crystal; symmetry; system; lab value; functional; remark; result
Y2S3 (yttrium sulfide); Fddd; on the lattice of Sc2S3; unstrained Y2S3 (P21/m): refractive index = 2.61 (at 589 nm, only one index listed); DFT (r2SCAN); -; "lowest optical phonon at the zone centre (negative if imaginary) 51.29 cm⁻¹; mean electronic relative permittivity 6.709; long-wavelength refractive index (mean over directions) 2.590"
KNO2; Amm2; -; -; DFT-PBEsol; -; hole mass (harmonic mean over directions) 2.879 m_e
CaCuGeSi2; I4mm; -; -; PET-OMat-S (machine-learned potential); -; "shear modulus (Hill average) 19.70 GPa; Young's modulus (Hill average) 54.28 GPa; elastic constant C11 83.50 GPa; elastic constant C12 76.68 GPa; elastic constant C13 52.57 GPa; elastic constant C33 140.8 GPa"
MoNb2TaC4 (molybdenum niobium tantalum carbide); Pmm2; -; -; DFT-PBEsol; -; "density 9.837 g/cm³; mean distance to the nearest neighbour 2.199 Å; lattice constant a 3.121 Å; lattice constant b 4.424 Å; lattice constant c 6.245 Å; mean distance from the Mo site to its 6 nearest neighbours 2.202 Å"
Ga2Al2N3P; P3m1; -; -; hybrid DFT (HSE06); without LO-TO splitting; highest zone-center phonon 755 cm⁻¹
Ga4N3Sb; Pm; -; -; hybrid DFT (HSE06); -; formation energy -0.06 eV per atom
MgZn3Se2STe; Cm; -; -; hybrid DFT (HSE06); -; formation energy -0.92 eV per atom
hexagonal FeGe; P6/mmm; +3% biaxial strain in the (10-10) plane, other dimensions held; unstrained FeGe (cubic B20, P213): saturation moment per atom = 0.5 μB; HISS; -; magnetic moment 1.37 μB per atom
Fr4Na4Te3Se; I4mm; +3% uniaxial strain along [110], other dimensions held; -; hybrid DFT (HSE06); -; "calculated smallest direct gap 2.387 eV; energy relative to the unstrained cell 2.990 meV/atom; uniaxial stress, positive in tension 0.796 GPa"
Ti2ZrNi; P4/mmm; -; -; r2SCAN+rVV10; -; "density of states within about 0.2 eV of the Fermi level 0.907 states/eV per atom; mean Fermi velocity 2.817 10⁵ m/s"
IrPtNiSi3 (iridium platinum nickel silicide); R3m; -; -; DFT (r2SCAN); -; formation energy -0.43 eV per atom
β-TeO3; -; -4.5% biaxial strain in the (11-20) plane; unstrained TeO3 (R-3c): band gap = 3.1 eV (reanalysis of a published diffuse reflectance spectrum); r2SCAN0+SOC; -; calculated band gap 4.60 eV
Au-Cu compound Au4Cu3; I4/mmm; -; -; SevenNet-l3i5 (machine-learned potential); -; lowest optical phonon at the zone centre (negative if imaginary) 34.04 cm⁻¹
Ge4SSeTe2; R3m; -; -; r2SCAN+rVV10+SOC; -; volume 24.3 Å³ per atom
In3BN4; P-43m; -; -; rev-vdW-DF2; -; volume 12.9 Å³ per atom
Be2MgCdSe4 (beryllium magnesium cadmium selenide); I-4; -; -; HISS; -; bulk modulus 66 GPa